| crystal | space group | system | functional | remark | volume [Å^3/atom] | observed |
|---|---|---|---|---|---|---|
| Tl3SeO4F | I4/mcm | - | GGA-PBEsol | - | 18.3 | - |
| O3-cobalt(IV) oxide | - | - | r2SCAN+D3(BJ) | - | 9.8 | CoO2 (Cm): volume 10.12 Å³/atom (diffraction) |
| BaSr3Pt4Te4 | C2/m | +0.5% uniaxial strain along [010] | r2SCAN+D3(BJ)-ATM | - | 26.8 | - |
| CdPb7Te8 | R3m | - | MACE-MPA-0 (machine-learned potential) | - | 45.7 | - |
| MoCr2C | Cmcm | - | r²SCAN | - | 10.5 | - |
| Co3AgAl4 | P4/mmm | P = 1.5 GPa | HSE12s | - | 12.3 | - |
| MgPdAu6 | I4/mmm | -0.8% (001) biaxial strain | PET-OMat-S (machine-learned potential) | - | 17.4 | - |
| Y2Cd3Si2 | C2/m | - | PET-OMat-S (machine-learned potential) | - | 21.8 | - |
| Cs2AlInC4O12 | P-1 | - | SevenNet-0 (machine-learned potential) | - | 15.0 | - |
| Ti4Ir2Co4NiPtAl4 | I-42m | -2% axial strain in the [001] direction | r²SCAN | - | 13.3 | - |
| CoNi | Pmma | P = 20 GPa | LDA | - | 9.4 | - |
| Ni2SiO4 | Fd-3m | at 10 GPa | rigid-ion Morse (force field) | - | 9.1 | Ni2SiO4 (Fd-3m) at ambient pressure: volume 9.30 Å³/atom (293 K, diffraction) |
| MnNiV2O7 | C2 | -1.5% uniaxial strain along [001] | r²SCAN | not the ground state | 12.0 | - |
| TaNi3Si5 | Imm2 | - | MACE-MPA-0 (machine-learned potential) | - | 14.1 | - |
| MgHg2Zn3Te6 | Pmm2 | P = 3 GPa | PBEsol+D3 | - | 29.1 | - |
| Cs4RbCuSb2 | R-3m | -1% axial strain in the [1-100] direction | GGA-PBEsol | - | 42.1 | - |
| MnCo2Pt9 | P4/mmm | - | HSE03 | - | 14.8 | - |
| CoTi2Te4 | C2/m | - | r2SCAN+rVV10 | - | 22.0 | - |
| Zr2Se3Te | C2/m | - | HSE06+D3 | - | 27.5 | - |
| Cu3AsS4 | I-42m | P = 1.5 GPa | GGA-PBEsol | - | 17.5 | Cu3AsS4 (Pmn21) at ambient pressure: volume 18.46 Å³/atom (diffraction) |
| Hf2MnNi3 | R-3m | - | PET-OMat-S (machine-learned potential) | - | 14.2 | - |
| V3PtN | Pm-3m | - | GGA-PBEsol | - | 11.8 | - |
| Ba3SrNb2O9 | P-3m1 | +2.4% axial strain in the [11-20] direction | GGA-PBEsol | - | 15.6 | unstrained Ba3SrNb2O9 (P63/mmc): volume 16.33 Å³/atom (diffraction) |
| Rb4NaH5 | R-3m | - | GGA-PBEsol | - | 23.4 | - |
| Ni7Sn3 | C2/m | - | MACE-MPA-0 (machine-learned potential) | - | 13.5 | - |
| LaNiSb | P63/mmc | - | HSE06 | - | 23.6 | - |
| Mn4NiC2As | P-6m2 | - | r2SCAN+rVV10 | - | 11.0 | - |
| Au7Al3 | C2/m | - | MACE-MPA-0 (machine-learned potential) | - | 17.2 | - |
| BeCdO2 | I-42d | - | GGA-PBEsol | - | 10.4 | - |
| YWO4 | Cmmm | - | r²SCAN | - | 13.0 | - |
| Cu2MgCl4 | I-42m | - | GGA-PBEsol | - | 21.3 | - |
| Sc2Rh4PbAl | P4/mmm | - | MACE-MPA-0 (machine-learned potential) | - | 16.3 | - |